Computed values

formula  space group  system  theory  remark  result  measured
Y5CN4  R-3m, No. 166  -  PBEsol  -  V/N 15 A^3/atom  -
WCo5Al4(110) slab  P4/mmm, No. 123  3.9-Å-thick slab  r2SCAN  -  surface energy per unit area 2.3 J/m2  -
Mg10Zn3Ga3  P-62m, No. 189  neutral Zn_Ga center, 32 atoms per supercell  TASK  -  density of electronic states g(E) within roughly 0.4 eV on either side of the Fermi level 0.321 states/eV per atom  -
ordered In0.5Al0.5As  P3m1, No. 156  -  HSE06  -  computed minimum direct band gap 1.373 eV  -
LiHSe  Cc  neutral Se interstitial, 72-atom cell, from the pure elements  PBEsol  -  E_f 0.7 eV  -
Sr3Fe2O4Cl2  I4/mmm, No. 139  -  r2SCAN  -  cell length a 4.003 angstrom; cell parameter along the c axis 22.09 angstrom  a = 4.01, c = 22.65 Å
CaBi2HfO6  R3, No. 146  Hg_Bi center (site 2 of 2), site fraction 1/6  r2SCAN  -  substitution energy 3.1 eV  -
WIr3(111) slab  Pm-3m, No. 221  4.5-Å-thick slab  WC  doubtful: it includes the strain energy of another functional's geometry  surface energy per unit area 2.6 J/m2  -